Compound & Symmetry & System & Method & Remark & Result & experimental value \\
\hline
Ruddlesden-Popper Sr2SnO4 & I4/mmm & -0.8% biaxial strain in the (110) plane & r2SCAN meta-GGA & - & out-of-plane strain normal to (110) 0.631 % & - \\
ZrHfO4 & P-4m2 & - & DFT-LDA & doubtful & directional harmonic mean hole mass ⟨1/m_h*⟩⁻¹ 1.581 m_0 & - \\
Sn2Ag3Li3 & #160 & - & r2SCAN meta-GGA & - & mean density of states in a window of roughly ±0.2 eV centred on E_F 0.243 states/eV per atom & - \\
Ti4S7Se & #160 & - & DFT (PBEsol) & - & mass density 3.633 g/cm³; mean distance to the closest neighbouring atom 2.396 Å; lattice parameter a 6.865 Å; unit-cell edge length c 16.63 Å; average distance from the Ti site to its 6 nearest neighbors 2.425 Å & - \\
PbCaF4 & #166 & - & DFT (PBEsol) & - & elastic stiffness c13 64.76 GPa; elastic stiffness c33 122.7 GPa; elastic stiffness c44 36.59 GPa; ν (Hill average) 0.343; longitudinal acoustic velocity (polycrystalline average) 4.499 km/s; speed of sound (shear waves, polycrystal) 2.201 km/s & - \\
wurtzite boron monophosphide & #186 & - & PBE0 & - & calculated bandgap energy 2.36 eV & BP (zinc blende, F-43m): band gap = 2.02 eV (single crystal, 298 K, indirect, photo-emf at Au contact) \\
SnSi2O6 & #5 & +1.5% biaxial strain in the (001) plane, other dimensions held & HSE06@PBE & - & calculated bandgap energy 5.21 eV & - \\
FeBaKO3 & #64 & - & PBE+U & - & net spin moment 0.00 μ_B/atom & - \\
hcp metallic silver & #194 & -1% uniaxial strain along [0001] & DFT (PBEsol) & - & calculated bandgap energy 0.00 eV & unstrained Ag (Fm-3m): band gap = 0 eV (a metal, no gap) \\
germanium(IV) selenide & - & nanosheet & PW91 & - & electron work function 5.68 eV & - \\
SnZrPb2O6 & #225 & - & DFT (PBE) & doubtful: it includes the strain energy of another functional's geometry & enthalpy of formation -1.91 eV atom⁻¹ & - \\
titanium(IV) oxide & #181 & - & AM05 & doubtful & directional harmonic mean hole mass ⟨1/m_h*⟩⁻¹ 1.657 m_0 & TiO2 (anatase, I41/amd): hole mass = 0.8 m_e \\
Mg3Li2As2S & #123 & - & PET-OMAD-S (machine-learned potential) & without LO-TO splitting & highest Γ-point phonon frequency 407 cm^-1 & - \\
Nb2ZnLi2O7 & #139 & - & MACE-MPA-0 (machine-learned potential) & - & cell volume per atom 12.4 A^3/atom & - \\
ZrMg14Ca & #187 & - & PET-OMAD-S (machine-learned potential) & - & cell volume per atom 23.2 A^3/atom & - \\
α-Al2O3 & R-3c & at 6 GPa & DFT (PBEsol) & - & change in cell volume -2.310 % & - \\
BST 50/50 & #38 & - & rigid-ion Morse (force field) & doubtful & cell volume per atom 12.4 A^3/atom & - \\
BiLiS3 & #167 & - & DFT (PBE) & - & mass density 4.476 g/cm³; mean distance to the closest neighbouring atom 2.456 Å; lattice parameter a 7.228 Å; unit-cell edge length c 15.36 Å; average distance from the S site to its 3 nearest neighbors 2.621 Å & - \\
WSSe & - & nanosheet, +0.8% biaxial strain in its plane & PET-MAD-S 1.6 (machine-learned potential) & - & E(ε) − E(0) 2.038 meV per atom; average in-plane stress (tensile positive) 1.325 N/m & - \\
AgNi3Li3O8 & #166 & at 10 GPa & PET-OMat-S (machine-learned potential) & - & cell volume per atom 9.0 A^3/atom & - \\
NiAs-type manganese monoselenide & - & +1% uniaxial strain along [1-100] & r2SCAN meta-GGA & doubtful: the differences between the cells may be largely numerical noise or rounding & lowest q = 0 optical phonon frequency ν_opt (minus sign if imaginary) 64.96 cm^-1 & - \\
ScLuSi2O7 & #5 & - & DFT (PBE) & without LO-TO splitting & highest Γ-point phonon frequency 1061 cm^-1 & - \\
carborundum & #187 & - & DFT (PBEsol) & - & cell volume per atom 10.9 A^3/atom & SiC (24-layer polytype, R3m): volume = 10.37 Å³/atom (diffraction) \\
BiSbTe3 & #160 & +3% shear strain between [11-20] and [1-100] & HSE03 & doubtful: it includes the strain energy of another functional's geometry & E(ε) − E(0) 3.071 meV per atom & - \\